Simulation summary

compound, space group, case, functional, remark, result, measured
SnPb₂S₂Se, "Pm, #6", "As_S (site 4 of 4), 1 in 8", HSE06, -, calculated HOMO-LUMO gap 0.000 eV, -
Zr₂Hf₃C₂N₃, "I4mm, #107", "(110) surface plane, 6.8 Å film", r2SCAN, -, electron work function 2.58 eV, -
Hf₂Ge, "I4/mcm, #140", "Ir_Hf, 1 in 16", TM, doubtful: it includes the strain energy of another functional's geometry, substitution energy 1.33 eV, -
clinopyroxene FeNaGe₂O₆, -, "(001) surface plane, 10.5 Å film", HSE06, not the ground state, magnetic moment 0.50 μB/atom, -
HfBaAs₂, "P6₃/mmc, #194", -, PET-OMat-S (machine-learned potential), -, G_VRH 36.50 GPa; isotropic Young's modulus in the Voigt–Reuss–Hill (VRH) scheme 91.93 GPa; stiffness matrix element C11 97.81 GPa; stiffness matrix element C12 38.99 GPa; stiffness matrix element C13 46.40 GPa; stiffness matrix element C33 117.6 GPa, -
Pt₃CoFe₂, -, "film with its surfaces parallel to the (010) planes, about 11 Å thick ({110} on the underlying tetragonal axes), with Ru for the outermost Fe", HSE06, -, DOS within ~0.2 eV of EF 0.429 states/eV per atom; spin polarization around the Fermi energy -37.32 %; maximum local spin moment 3.587 μ_B, -
Sn₃GaPt₄Ca₂, "P-4m2, #115", "neutral Hᵢ, 30-atom cell", HSE06, -, DOS within ~0.4 eV of EF 0.354 states/eV per atom, -
Cr₃B₂, "P4/mbm, #127", -, LDA, doubtful: it includes the strain energy of another functional's geometry, ΔEf -0.45 eV atom⁻¹, -
NaKO, "P3m1, #156", -, HSE06, -, mean atomic volume 19.3 Å^3/atom, -
Sn₂Ni₄Sr₄SiGe₅, "Cm, #8", -, LDA, -, calculated Eg 0.00 eV, -
InNi₂PdSb, "P3m1, #156", "neutral V_In, 30-atom cell", optPBE-vdW, -, DOS within ~0.4 eV of EF 0.596 states/eV per atom, -
IrNbTaTi, "F-43m, #216", "neutral V_Ti, 32-atom cell, from the pure elements", r2SCAN, -, E_f 3.79 eV, -
Be₂LiNaAs₂, "P-3m1, #164", "(11-20) surface plane, 5.7 Å film", r2SCAN, -, calculated minimum direct band gap 1.756 eV, -
Cd₂MgO₃, "Cc, #9", -, r2SCAN, -, mean atomic volume 14.6 Å^3/atom, -
TiV2Si6, C222, -, r2SCAN, -, DOS within ~0.4 eV of EF 0.349 states/eV per atom, -
In₄AuNi, "P4/mmm, #123", "(101) surface plane, 7.3 Å film", AM05, -, electron work function 3.91 eV, -
Zr₄GeP₂, "P2₁/m, #11", "neutral Zr_Ge, 28-atom cell, from the pure elements", r2SCAN, -, E_f 3.70 eV, -
Sn₃GaSc₂, -, "film with its surfaces parallel to the (001) planes, about 8 Å thick (on the ordered crystal's own axes), with Ge for the outermost Sn", HISS+SOC, -, calculated Eg 0.00 eV, -
Ag2TeI4, I4/m, "(100) surface, 8.0 Å film", LDA, -, ionization energy 6.10 eV, -
Al₄Ir₂Mn, "R-3m, #166", "(0001) surface plane, 13.4 Å film", HSE06, doubtful: it includes the strain energy of another functional's geometry, surface energy γ 1.82 J/m^2, -
Al₂MoTi₃, "P-3m1, #164", "(10-10) surface plane, 15.4 Å film", HSE06, -, DOS within ~0.2 eV of EF 0.383 states/eV per atom, -
USbTe, "P4/nmm, #129", -, HSE06, -, DOS within ~0.2 eV of EF 0.409 states/eV per atom; spin polarization around the Fermi energy 49.09 %; maximum local spin moment 2.616 μ_B, "ordered moment 1.93 μB (tetragonal P4/nmm, single crystal, for U, magnetization)"
Sn₃Cu₂Au, "P-3m1, #164", "(10-10) surface plane, 10.9 Å film", HSE12s, doubtful: it includes the strain energy of another functional's geometry, surface energy γ 0.79 J/m^2, -
Ir₂Zr, "I4₁/amd, #141", "Ta_Zr, 1 in 8", PBEsol, -, DOS within ~0.4 eV of EF 0.564 states/eV per atom, -